At the r²SCAN level, RbHgAlF6 in P312 shows a static relative permittivity of 7.2. At the r²SCAN level, tetragonal gallium vanadate in No. 88 shows a static relative permittivity of 9.4. At the GGA-PBEsol level, tetragonal Sr$_2$GaNbO$_6$ in No. 87 shows a static relative permittivity of 31.0. At the GGA-PBEsol level, β′-molybdenum trioxide in No. 14 (+6.75% shear, axes [010] and [001]) shows a static relative permittivity of 35.8. Experimentally, unstrained MoO3 (Pnma) has a static permittivity of 20 (300 K, average over directions). At the r2SCAN+D3(BJ) level, argutite (germanium dioxide) (under uniaxial strain of +1% in the [110] direction) shows a static relative permittivity of 13.0. When unstrained GeO2 (P42/mnm) is measured, the static permittivity is 14.5 (single crystal, in the basal plane, infrared reflectance). According to DFT-LDA, tetragonal Li$_2$CdI$_4$ in No. 111 has a static relative permittivity of 5.9. At the GGA-PBEsol level, In3AlP3As in Amm2 (-2.4% biaxial strain in the (010) plane) (remark: doubtful) shows a static relative permittivity of 13.2. According to GGA-PBEsol, cubic Rb$_2$LiYF$_6$ in No. 225 has a static relative permittivity of 10.0. At the GGA-PBEsol level, perovskite bismuth indate in No. 33 shows a static relative permittivity of 35.6. When BiInO3 (Pnma) is measured, the static permittivity is 45 (film, impedance analyser). According to r²SCAN, monoclinic Be$_2$Cd$_3$SeS$_4$ in No. 8 has a static relative permittivity of 9.2. At the r²SCAN level, Mg4ZnCdO6 in C2/m shows a static relative permittivity of 15.5. According to GGA-PBEsol, AgAlS2 in P3m1 (-0.75% biaxial strain in the (11-20) plane) has a static relative permittivity of 18.3.